| Compound | Symmetry | Case | Method | Remark | Computed E_g [eV] | lab value |
|---|---|---|---|---|---|---|
| In2GaAs2Sb | P3m1 | on the lattice of In2GaP2Sb | LAK | - | 0.00 | - |
| Cr3W2Ta3N4 | P4mm | +1.2% biaxial strain in the (001) plane | DFT-PBE | - | 0.00 | - |
| Mo2SSeTe2 | P3m1 | +1.5% biaxial strain in the (0001) plane, other dimensions held | HSE06@PBE | doubtful: the step to a band edge, which was taken from another method's bands, may not hold here | 0.68 | - |
| ZrHfS4 | R-3m | - | DFT (r2SCAN) | - | 0.25 | - |
| γ''-iron mononitride | - | +1% biaxial strain in the (001) plane | DFT-PBE | - | 0.00 | - |
| AlInSe3 | R-3c | at 4 GPa | DFT (LDA) | - | 0.00 | - |
| Si5Ge3 | P-43m | - | hybrid DFT (HSE06) | - | 1.04 | - |
| cubic perovskite lead metastannate | Pm-3m | - | GW (G₀W₀@PBE) | - | 2.64 | PbSnO3 (Fd-3m): band gap 2.8 eV (powder, UV-vis diffuse reflectance) |
| Sn2RuTaO6 | Pmm2 | - | DFT-PBEsol | - | 0.00 | - |
| Si6C | R3m | -0.75% uniaxial strain along [11-20] | DFT-PBEsol | - | 0.00 | - |
| ZrSn3S8 | C2/m | - | PBE0@PBE | doubtful: the k-points may have missed a band edge, or a crossing of bands | 1.57 | - |
| ScGa3B4O12 | R32 | on the lattice of YGa3B4O12 | hybrid DFT (HSE06) | - | 5.46 | - |
| NbPt2Si3 | Pmc21 | - | rev-vdW-DF2 | - | 0.00 | - |
| Pb2HfSnO6 | Amm2 | - | HSE03 | - | 3.26 | - |
| MoWS4 | P-6m2 | +3% biaxial strain in the (0001) plane, other dimensions held | GW (G₀W₀@PBE) | - | 0.95 | unstrained MoWS4 (alloy, P63/mmc): band gap 1.4 eV (photoluminescence at ambient conditions) |
| MoSSe | P63mc | - | HSE06@PBE | - | 1.13 | MoSSe (P3m1): band gap 1.96 eV (film, 1 layer, 13 K, scanning tunnelling spectroscopy) |
| CuGaW2O8 | P2 | +1.5% biaxial strain in the (001) plane | DFT-PBEsol | - | 0.61 | - |
| WTiS4 | Imma | at 10 GPa | GFN1-xTB (tight binding) | - | 0.00 | - |
| LiNaS2 | P3m1 | +1.5% biaxial strain in the (0001) plane | PBEsol+D3 | - | 1.15 | - |
| ScBN2 | R3m | - | DFT-PBEsol | - | 2.46 | - |
| zinc-blende carborundum | - | +1% biaxial strain in the (001) plane, other dimensions held | RPBE | - | 1.52 | unstrained SiC (3C, F-43m): band gap 2.39 eV (298 K) |
| Ni2BaGeAs | C2/m | C2/m order with 44% unlike pairs | DFT-PBEsol | - | 0.00 | - |
| AlN | F-43m | - | GW (G₀W₀@PBE) | - | 4.61 | band gap 5.34 eV (zincblende) |
| SnSi4 | Cm | - | HSE06@PBE | doubtful: the k-points may have missed a band edge, or a crossing of bands | 0.80 | - |